Computed values

Compound, Space group, System, Method, Remark, Result, experiment
tetragonal Ga1 Ir2 Ta1, "I4/mmm, #139", -, DFT-r2SCAN, -, density of states within about 0.2 eV of the Fermi energy 0.194 states/eV per atom; average band velocity magnitude at EF 4.564 10⁵ m/s; ħω_p (directional average) 3.245 eV; Drude plasma frequency for light polarized in the basal plane 2.164 eV; unscreened plasma frequency along c 4.714 eV; direction-averaged ρλ 35.15 10⁻¹⁶ Ω m², -
tetragonal Ca1 Cu2 Sn1, "P4/mmm, #123", -, DFT-r2SCAN, -, formation energy from the elements 0.0 eV atom⁻¹, -
tetragonal Si1 Ti1 Zn2, "P4/mmm, #123", "(001) biaxial strain, ε = -1%", SOGGA, -, density of states within about 0.2 eV of the Fermi energy 0.306 states/eV per atom; average band velocity magnitude at EF 6.208 10⁵ m/s; E_strain 2.750 meV per atom; average in-plane stress (σxx + σyy)/2 (tensile > 0) -3.003 GPa, -
chalcopyrite MgSiP2, "I-42d, #122", "-2.25% [001] uniaxial strain, lateral dimensions fixed", DD-r2SCANH, -, calculated band gap 2.0 eV, unstrained MgSiP2 (I-42d): band gap = 2.2 eV
spinel CdIn2O4, -, "(111) biaxial strain, ε = +2.4%", DFT-r2SCAN, -, E_strain 11.76 meV per atom; average in-plane stress (σxx + σyy)/2 (tensile > 0) 5.523 GPa, -
rhombohedral Al3 In5 P4 Sb4, "R3m, #160", -, HISS+SOC, -, calculated Eg (direct) 0.158 eV, -
orthorhombic Cd1 Mg2 O8 Ti2 Zn1, "Imm2, #44", -, DFT-PBEsol, -, K0 155 GPa, -
quaternary Heusler MnFeCoSi, -, -, DFT-HSE06, doubtful, calculated band gap 0.0 eV, -
cubic Br3 Cl1 Rb4, "Pm-3m, #221", uniaxial strain ε = -2.4% along [110], DFT-r2SCAN, -, E_strain 0.992 meV per atom; uniaxial stress σ (positive in tension) -0.326 GPa, -
tetragonal Ca1 La2 Zn1, "P4mm, #99", -, DFT-r2SCAN, -, density of states within about 0.2 eV of the Fermi energy 1.159 states/eV per atom; average band velocity magnitude at EF 2.890 10⁵ m/s; ħω_p (directional average) 3.606 eV; Drude plasma frequency for light polarized in the basal plane 3.797 eV; unscreened plasma frequency along c 3.188 eV; direction-averaged ρλ 14.28 10⁻¹⁶ Ω m², -
Sb3Al2PAs4, R3m, -, DFT-PBEsol, without LO-TO splitting, top zone-centre optical mode 374 cm-1, -
orthorhombic N4 Ti1 V1 W2, "Pmm2, #25", -, MACE-MPA-0 (machine-learned potential), without LO-TO splitting, top zone-centre optical mode 583 cm-1, -
trigonal Li6 O1 Te2, "P-3m1, #164", -, evGW0@r2SCAN, -, calculated Eg (direct) 2.849 eV, -
rhombohedral Mn1 O2 Pd1, "R-3m, #166", -, DFT-HSE06, without LO-TO splitting, top zone-centre optical mode 589 cm-1, -
monoclinic C1 Ge1 Sn1 V1, "Cc, #9", P = 5 GPa, DFT-r2SCAN, without LO-TO splitting, top zone-centre optical mode 622 cm-1, -
MgZnS2, P3m1, -, DFT-r2SCAN, -, lattice parameter along the a axis 3.910 angstrom; lattice parameter c 6.383 angstrom; density 3.022 g/cm3; mean nearest-neighbour (NN) spacing 2.365 angstrom; smallest first-neighbour distance of sulfur 2.336 angstrom; longest S bond length in the first coordination shell 2.461 angstrom, -